Task: estimate the r2SCAN+rVV10 with HSE06 band edges result for monolayer GaS stacked on monolayer MoSi₂N₄ (remark: this method failed a lab check: barrier for holes).
Answer: hole barrier from the lower sheet into the upper 0.838 eV

Task: estimate the r2SCAN+rVV10 with HSE06 band edges result for Fm-3m Ag(110) on P3121 AlAsO4(01-12), fit 2 (remark: this method failed a lab check: a barrier's change between two metals on one substrate).
Answer: electron barrier 2.35 eV and hole barrier 3.88 eV

Q: What does r2SCAN+rVV10 with HSE06 band edges give for a film of rhombohedral CuAlO₂(011̄2) on tetragonal InGaSb₂(100) [zincblende (110)]?
A: The valence offset (film less substrate) is -1.64 eV and the conduction offset (film less substrate) is 1.74 eV.

Q: What does r2SCAN+rVV10 with HSE06 band edges give for a film of tetragonal MnO₂(101) on tetragonal SrAu₂O₄(110)?
A: The valence offset (film less substrate) is -0.0279 eV and the conduction offset (film less substrate) is -1.38 eV.

Task: estimate the r2SCAN+rVV10 with HSE06 band edges result for a film of orthorhombic CaTiO₃(100) on SiC(110) (F4̄3m).
Answer: valence offset (film less substrate) -2.71 eV and conduction offset (film less substrate) -1.01 eV

Q: What does r2SCAN+rVV10 give for I41/a BaMoO4(101) on Pna21 CdP2(100)?
A: The work of separation is 0.420 J/m², the shortest distance across is 2.29 Å and the interface dipole is -1.75 eV.

Task: estimate the r2SCAN+rVV10 result for Cmc21 ZrGeTe4(010) on P63/mmc SrIn2P2(0001).
Answer: work of separation 0.632 J/m², shortest distance across 2.79 Å and interface dipole 0.330 eV

Task: estimate the r2SCAN+rVV10 result for the Re(0001)/Ca-terminated CaZrO₃(010) interface.
Answer: spacing 2.31 Å

Task: estimate the r2SCAN+rVV10 result for a trigonal Ta₂C(0001)/InSe(0001) (P6̄m2) junction (remark: this method failed a lab check: work of separation).
Answer: work of separation 1.91 J/m²

Q: What does r2SCAN+rVV10 give for a tetragonal SnF₄(001)/cubic SrZrO₃(100) junction?
A: The work of separation is 0.654 J/m², the shortest distance across is 2.31 Å and the interface dipole is 2.13 eV.

Task: estimate the r2SCAN+rVV10 result for a W(100) (Im3̄m)/cubic HfN(100) junction.
Answer: work of separation 6.60 J/m², shortest distance across 2.17 Å and contact potential 2.02 eV

Task: estimate the DFT (r2SCAN) result for θ-AlF₃.
Answer: volume 11.7 Å³ per atom
In experiments on AlF3 (P4/nmm), the volume is 11.63 Å³/atom (diffraction).

Task: estimate the a dielectric-dependent hybrid + spin-orbit coupling result for the PbHfO₃/PbSn₀.₂₅Hf₀.₇₅O₃ heterojunction grown on PbHfO₃(001).
Answer: hole barrier from the first layer into the second 0.0924 eV, calculated first layer's gap 3.48 eV and calculated second layer's gap 3.49 eV

Task: estimate the r2SCAN+rVV10 with HSE06 band edges result for a film of orthorhombic LiC(011) on cubic GaSb(110).
Answer: valence offset (film less substrate) -3.12 eV and conduction offset (film less substrate) 0.908 eV

Q: What does r2SCAN+rVV10 with HSE06 band edges give for Pmmn CrSBr(001) on Cmc21 Si2N2O(110)?
A: The valence offset (film less substrate) is -0.0182 eV and the conduction offset (film less substrate) is -4.94 eV.

Task: estimate the DFT (r2SCAN) result for a stack with a mixed oxide of aluminum (75%) and uranium (25%) between amorphous SiO₂ and amorphous HfO₂ (remark: a learned potential made the glass).
Answer: threshold shift 0.142 V, added thickness 2.49 Å and energy per cation from its crystalline oxide 0.405 eV